* BaMg2BiSb (P3m1), carriers: electrons: PBEsol, with the gap widened to HSE06's electronic permittivity with the gap widened to HSE06's 10.9, static permittivity with the gap widened to HSE06's 18.2
* Al2BiP (I-42d): r²SCAN with spin-orbit coupling overall share of the valence edge's spins on one axis in r2SCAN 50 %, spin splitting at the conduction edge in r2SCAN 0.000 meV, linear coefficient of the conduction edge's spin splitting in r2SCAN 0.01 eV Å, share of Rashba's pattern in the conduction edge's spins in r2SCAN 0.00 %, valley splitting of the valence edge in r2SCAN 0.000 meV
* (0001)-oriented Co3Ru surface (P-6m2): r2SCAN meta-GGA surface energy 2.23 J/m2
* CsIr3Te8 (Cm), treated as non-magnetic: r2SCAN meta-GGA volume 31.9 Å³/atom
* K2BiNi3O8 (P2_1/c), temperature: 300: Boltzmann equation in PET-OMat, on a structure that the potential relaxed and DFT didn't share of the lattice thermal conductivity that is tunnelling between modes at 300 K by the Boltzmann equation in a learned potential 31.00 %, share of the heat-carrying phonons' scattering that is by four-phonon collisions at 300 K by the Boltzmann equation in a learned potential 9.0 %, free path beyond which half of the heat is carried at 300 K by the Boltzmann equation in a learned potential 5.8 nm, lattice thermal conductivity along a at 300 K by the Boltzmann equation in a learned potential 1.65 W/(m K), lattice thermal conductivity along b at 300 K by the Boltzmann equation in a learned potential 0.40 W/(m K), lattice thermal conductivity along c at 300 K by the Boltzmann equation in a learned potential 1.65 W/(m K)
* Ga2SnBi2 (I4/mmm): r²SCAN+rVV10 plasma frequency along a 7.92 eV, plasma frequency along b 7.92 eV, plasma frequency along c 7.07 eV, highest plasma frequency of any direction 7.92 eV
* ordered Ba0.25Sr0.75O (R-3): r2SCAN meta-GGA shear modulus 52 GPa, Young's modulus 130 GPa
* (110)-oriented LiAgHg2CdTe4 surface (P-42m): r²SCAN+rVV10 (remark: perhaps lowered by a distortion) surface energy 0.35 J/m2
* DyGa (Cmcm): r2SCAN meta-GGA volume 23.6 Å³/atom; vs experimental value: volume 24.02 Å³/atom (diffraction)
* CsRb2Hf3Ge3TaO16 (Cm): r²SCANh, of the electrons alone, at long wavelengths birefringence 0.012, refractive index 1.575
* RbIrTaO6 (Imm2): r2SCAN meta-GGA largest atomic moment 1.01 μB, magnetisation 0.00 T, lead of parallel spins over the best other order -11 meV per magnetic atom
* Ba4Pb2Mg11F34 (P-1): r2SCAN meta-GGA net moment 0.00 μB/atom